Calculated properties

* wurtzite-stannite Cu2CdSiS4: revPBE a-axis length 7.735 Å, lattice parameter b 6.570 Å, c lattice constant 6.339 Å [measured: a = 7.6, b = 6.48, c = 6.25 Å (diffraction, on the paper's own axes)]
* FeB-type LaSi: vdW-DF-cx formation energy from the elements -0.8 eV atom⁻¹ [measured: formation enthalpy -130 kJ/mol (298 K)]
* BGO (Bi4Ge3O12), at the r2SCAN geometry: G0W0@r2SCAN calculated min. direct gap 5.67 eV [measured: band gap 4.1 eV (eulytite, 298 K, approximate)]
* B2 YRh: RPBE site-resolved spin magnetic moment of Rh 0.00 μB
* strontianite (SrCO3): r²SCAN a-axis length 5.991 Å, lattice parameter b 5.116 Å, c lattice constant 8.426 Å [measured: a = 6.023 Å (powder X-ray diffraction, on the paper's own axes)]
* Ba3Ta2Se9 in No. 14, structure from r2SCAN with the rVV10 vdW correction: HSE06 calculated min. direct gap 1.92 eV [measured: band gap 1.6 eV (monoclinic Ba3TM2Se9 type, powder, 298 K, UV-vis diffuse reflectance)]
* wurtzite GaN in P63mc: r2SCAN+D4 (remark: the highest polar mode's) TO(Γ) frequency 562 cm⁻¹ [measured: zone-centre TO phonon 561 cm⁻¹ (wurtzite, 298 K, E1, Raman)]
* rocksalt PbTe in No. 225: vdW-DF-cx TO(Γ) frequency 46.5 cm⁻¹ [measured: zone-centre TO phonon 32 cm⁻¹]
* SmPd2Al3 in No. 191: r2SCAN0 Debye temperature (Θ_D) 413 K
* CsTmCdTe3 in No. 63, structure from r2SCAN with the rVV10 vdW correction: G0W0@r2SCAN (remark: 4f levels left out) calculated energy band gap 2.9 eV [measured: band gap 2.01 eV (orthorhombic)]
* L12 Cu3Au: OFR2 P-wave velocity 4.32 km s⁻¹, speed of sound (shear) 2.05 km s⁻¹, Debye temperature (Θ_D) 290 K [measured: Debye temperature 285 K (ordered L1_2, calorimetric)]
* B2 YIr: SCAN formation energy from the elements -0.9 eV atom⁻¹ [measured: formation enthalpy -132 kJ/mol (powder, direct synthesis calorimetry at 1473 K)]
* perovskite YFeO3: PBEsol a-axis length 5.601 Å, lattice parameter b 7.512 Å, c lattice constant 5.210 Å [measured: a = 5.603, b = 7.641, c = 5.296 Å (powder XRD, on the paper's own axes)]
* orthorhombic GeS in No. 62, structure from r2SCAN with the rVV10 vdW correction: G0W0@HSE06 calculated min. direct gap 1.96 eV [measured: smallest direct gap 1.6 eV (single crystal, room-temperature absorption)]
* Fe2P-type Pt2Ge: r2SCAN-L formation energy from the elements -0.3 eV atom⁻¹
* α-NbO2 in I41/a: PBE+D3 a-axis length 13.700 Å, c lattice constant 6.018 Å [measured: a = 13.68, c = 5.97 Å (tetragonal)]
* kosmochlor (NaCrSi2O6): vdW-DF-cx site-resolved spin magnetic moment of Cr 2.35 μB [measured: ordered moment 2.3 μB (for Cr)]
* chalcopyrite AgGaSe2 in I-42d: B3LYP volume 26 Å³ per atom [measured: volume 24.42 Å³/atom (diffraction)]
* α-Ta5Si3: BLYP a-axis length 6.627 Å, c lattice constant 12.077 Å [measured: a = 6.516, c = 11.873 Å (α, Cr5B3 type)]
* KVO3 in Pbcm: HSEsol (remark: of the electrons alone, at long wavelengths) refraction index 1.73, linear birefringence 0.0803 [measured: refractive index 1.901 (at 589 nm, greatest principal value), size of the birefringence 0.142]
* η-TiNi3 in No. 194: HSE06 a-axis length 5.037 Å, c lattice constant 8.245 Å [measured: a = 5.09, c = 8.29 Å (DO24)]
* AlBr3 in No. 14: HSE06+D3 volume 32 Å³ per atom [measured: volume 34.16 Å³/atom (293 K, diffraction)]
* luberoite (Pt5Se4): r²SCAN cohesive energy 4.64 eV atom⁻¹
* β-PbF2: r²SCAN highest zone-center phonon frequency with LO-TO splitting 329 cm⁻¹, ν_LO(Γ) 329 cm⁻¹ [measured: zone-centre LO phonon 340 cm⁻¹ (fluorite, 100 K)]
* Ba6BiB3S12 in P21/c: r2SCAN+D3 formation energy from the elements -1.7 eV atom⁻¹
* tetragonal TiRh: LAK volume 15 Å³ per atom [measured: volume 14.95 Å³/atom (diffraction)]
* grossite CaAl4O7: PBE a-axis length 12.972 Å, lattice parameter b 8.963 Å, c lattice constant 5.494 Å, ∠(a, c) 106.26 ° [measured: a = 12.894, b = 8.89, c = 5.449 Å (powder, X-ray diffraction, on the paper's own axes)]
* Dy4GaSbS9 in No. 41, at the r2SCAN geometry: an optimally tuned hybrid (remark: 4f levels left out) calculated min. direct gap 3.53 eV [measured: band gap 2.58 eV (orthorhombic)]
* CeRu2Si2 in No. 139: revTPSS (remark: in its own antiferromagnetic order) magnetic moment per atom 0.0 μ_B/atom
* chalcopyrite LiGaTe2, structure from r2SCAN with the rVV10 vdW correction: HSE06 with spin-orbit coupling calculated energy band gap 2.2 eV [measured: band gap 2.31 eV (chalcopyrite)]
* gray As in R-3m: r2SCAN+D3 a-axis length 3.754 Å, c lattice constant 10.673 Å [measured: a = 3.76, c = 10.555 Å (arsenic structure, 299 K, X-ray diffraction)]
* B2 TiOs: rev-vdW-DF2 a-axis length 3.078 Å [measured: a = 3.07 Å (CsCl type)]